{"formula": "Lu3Pt4", "sg": "R-3", "xc": "r2SCAN meta-GGA", "bulk elastic modulus [GPa]": 135}
{"formula": "CuCrTeO6", "sg": "P21", "xc": "r2SCAN+U", "remark": "the magnetic order is undecided", "maximum on-site magnetic moment [μB]": 1.85, "net magnetization [T]": 0.00, "absolute DOS spin polarization at EF [%]": 0.00, "FM stabilisation energy against the most favourable competing order [meV per magnetic atom]": -46}
{"formula": "Na2SiO3", "sg": "Cmc21", "xc": "r2SCAN's bands fitted to HSE06's (with spin-orbit coupling)", "input bandgap (HSE06+SOC) [eV]": 5.78}
{"formula": "Ba₂Cu₃Sn₅(101) surface", "sg": "Ibam", "xc": "r2SCAN meta-GGA", "work function φ [eV]": 3.59}
{"formula": "double perovskite NiMnSc₂O₆", "xc": "HSE06 hybrid DFT", "computed VBM–CBM gap [eV]": 3.30}
{"formula": "Au₅Cd₈", "sg": "I4̄2m", "case": "treated as non-magnetic", "xc": "r2SCAN meta-GGA", "average volume per atom [Å^3/atom]": 19.6}
{"formula": "Y₂Cu₂Se", "sg": "R3̄m", "xc": "HSE06 hybrid DFT", "remark": "without scattering by electrons; metallic, and in good metals electrons carry most of the heat; the lattice part leaves out scattering by electrons, so may be too high", "BTE-calculated a-axis lattice thermal conductivity κL at T = 300 K at the HSE06 level [W m⁻¹ K⁻¹]": 3.17, "HSE06 phonon thermal conductivity in the b direction at 300 K from Boltzmann transport theory [W m⁻¹ K⁻¹]": 3.17, "c-axis κl at T = 300 K obtained by solving the BTE at the HSE06 level [W m⁻¹ K⁻¹]": 1.86, "HSE06-BTE average κ_lat at 300 K with no isotope scattering [W m⁻¹ K⁻¹]": 2.75, "HSE06 BTE lattice thermal conductivity κL in the best-conducting direction at 300 K [W m⁻¹ K⁻¹]": 3.17}
{"formula": "Al₂BiP", "sg": "I4̄2d", "xc": "HSE06+D3", "average volume per atom [Å^3/atom]": 24.4}
{"formula": "SnV₄O₁₂", "sg": "P1̄", "xc": "r2SCAN+rVV10", "computed VBM–CBM gap [eV]": 2.51}
{"formula": "CoPt₈(301) surface", "sg": "I4/mmm", "xc": "r2SCAN meta-GGA", "specific surface energy [J m-2]": 1.73}
{"formula": "Y4NiS3", "sg": "R-3m", "xc": "r2SCAN meta-GGA", "bulk elastic modulus [GPa]": 85}
{"formula": "KYP₄O₁₂", "sg": "C2/c", "xc": "the Bethe-Salpeter equation (on r2SCAN's bands)", "BSE-calculated electron–hole binding energy of the lowest-lying spin-singlet exciton [eV]": 1.167, "ΔEST [meV]": 40.6, "oscillator strength f of the lowest-energy bright exciton, maximized over light polarization [per nm³]": 0.48, "total oscillator strength of the lowest bright exciton [per nm³]": 0.16, "offset above S1 of the lowest singlet exciton that is not optically dark [meV]": 100, "energy offset ΔE of the lowest optically bright exciton from the lowest singlet state [meV]": 392}
{"formula": "BaTi₂O₅", "sg": "C2", "xc": "r2SCAN meta-GGA", "average volume per atom [Å^3/atom]": 12.8, "measured": "volume 12.70 Å³/atom (293 K, diffraction)"}
{"formula": "KNa2P", "sg": "Pmmn", "xc": "HSEsol", "computed minimum direct band gap [eV]": 0.89, "theoretical density [g/cm3]": 1.76, "formation energy with respect to competing phases [meV per atom]": 24}
{"formula": "YCuTe₂", "sg": "P3m1", "xc": "HSE06 hybrid DFT", "computed VBM–CBM gap [eV]": 1.13, "measured": "YCuTe2 (low-temperature trigonal, P-3m1): band gap 0.6 eV (ceramic)"}
{"formula": "chalcopyrite ZnSnP2", "sg": "I-42d", "xc": "strained cells' levels (r2SCAN, without spin-orbit coupling)", "electron deformation potential [eV]": 6.2}
{"formula": "Ca3SnSe4", "sg": "R-3m", "case": "temperature: 600, bands: hse06, carriers: holes, doping: 19", "xc": "r2SCAN's bands fitted to HSE06's (with spin-orbit coupling)", "input bandgap (HSE06+SOC) [eV]": 1.99}
{"formula": "LaAg₂Al₃", "sg": "P6/mmm", "xc": "phonons alone in r2SCAN, at 300 K", "electron λ_mfp (300 K, r2SCAN, any SOC correction applied) [nm]": 11.8, "phonon-limited electrical resistivity at 300 K [μΩ-cm]": 17.51}
{"formula": "Pm₂AgHg", "sg": "Fm3̄m", "xc": "r2SCAN+rVV10, with independent particles", "thin-film extinction coefficient (k) at λ = 365 nm": 2.14, "thin-film refractive index (n) at λ = 365 nm": 2.40}
{"formula": "BiRhTe(010) surface", "sg": "Pca2₁", "xc": "r2SCAN+rVV10", "work function φ [eV]": 4.99}
{"formula": "Ba2AuIn5", "sg": "Amm2", "xc": "linear response in PBEsol", "dimensionless e-ph coupling constant": 0.48}
{"formula": "ZnPt3O6", "sg": "Cmmm", "xc": "Boltzmann equation in the hybrid HSE06", "κC/(κP + κC) at 300 K (phonon BTE, HSE06) [%]": 0.90, "ratio of largest to smallest principal lattice thermal conductivity at 300 K from the phonon Boltzmann equation at the HSE06 level": 1.81, "phonon thermal conductivity κph in the direction where it is lowest, from the Boltzmann equation with HSE06 at 300 K [W m⁻¹ K⁻¹]": 16.93, "mean frequency-normalised phonon linewidth at 300 K from HSE06 Boltzmann transport [%]": 1.32, "average lattice thermal conductivity at 300 K (HSE06) [W m⁻¹ K⁻¹]": 23.3}
{"formula": "wurtzite-stannite Cu₂MnSiS₄", "xc": "HSE06 hybrid DFT", "computed minimum direct band gap [eV]": 2.89}
{"formula": "SrLaMgTaO₆", "sg": "P2₁", "case": "temperature: 300", "xc": "r2SCAN meta-GGA", "LTC in the direction of easiest heat flow at 300 K from the phonon Boltzmann equation at the r2SCAN level [W m⁻¹ K⁻¹]": 4.01, "r2SCAN-BTE orientationally averaged lattice thermal conductivity at 300 K in the isotopically pure limit [W m⁻¹ K⁻¹]": 3.80, "relative weight of four-phonon processes in the scattering of heat-conducting phonons at 300 K (r2SCAN Boltzmann transport) [%]": 5.6, "phonon MFP at 50% of cumulative κL at 300 K from the Boltzmann transport equation with r2SCAN [nm]": 62.7, "κph,a (300 K, r2SCAN BTE) [W m⁻¹ K⁻¹]": 4.01, "b-axis lattice thermal conductivity at 300 K from the Boltzmann transport equation with r2SCAN [W m⁻¹ K⁻¹]": 3.70}
{"formula": "ZnCrO₄", "sg": "Cmcm", "xc": "DD-r2SCANH with spin-orbit coupling", "DD-r²SCANH Eg(min. direct) − Eg(fundamental) [eV]": 0.00}
{"formula": "NaGaTe2", "sg": "I4/mcm", "xc": "r2SCAN+rVV10", "fraction of the positive contribution to thermal expansion canceled by modes with negative Grüneisen parameters at 300 K (r2SCAN) [%]": 0.00, "adiabatic barocaloric coefficient dT/dp at 300 K from r2SCAN with van der Waals corrections [K/GPa]": 18}
{"formula": "Cu₂Ga₂TeS₃", "sg": "C2", "xc": "r2SCAN meta-GGA", "ε_inf": 8.52}
{"formula": "ScFe₆Al₆", "sg": "Immm", "xc": "r2SCAN meta-GGA", "E_f [eV/atom]": -0.34}
{"formula": "ZnGa₂Se₄", "sg": "I4̄", "case": "temperature: 300", "xc": "Boltzmann equation in PET-MAD, on a structure that the potential relaxed and DFT didn't", "orientationally averaged κph at T = 300 K from the BTE with MLIP force constants [W m⁻¹ K⁻¹]": 8.48, "maximum directional lattice thermal conductivity κ_lat at T = 300 K (BTE with MLIP force constants) [W m⁻¹ K⁻¹]": 9.99, "lattice thermal conductivity along the least conductive direction at 300 K (BTE, machine-learned potential) [W m⁻¹ K⁻¹]": 7.72, "max-to-min anisotropy ratio of the phonon thermal conductivity at 300 K from BTE calculations with a machine-learned force field": 1.29, "directionally averaged lattice thermal conductivity κL of the isotopically pure crystal at 300 K from the phonon BTE with an ML potential [W m⁻¹ K⁻¹]": 8.75, "average phonon broadening relative to mode frequency at 300 K from the BTE with a machine-learning force field [%]": 0.74}
{"formula": "InAsSe₃", "sg": "Cmc2₁", "xc": "r2SCAN+rVV10", "theoretical density [g/cm3]": 5.74, "formation energy with respect to competing phases [meV per atom]": 4, "atomization energy per atom [eV/atom]": 3.16}
{"formula": "tetragonal BiOI", "sg": "P4/nmm", "xc": "HSE06+D3", "computed VBM–CBM gap [eV]": 2.43, "measured": "band gap 1.86 eV"}
{"formula": "Sm₃AlS₆", "sg": "Cmc2₁", "xc": "r2SCAN meta-GGA", "bulk elastic modulus [GPa]": 68}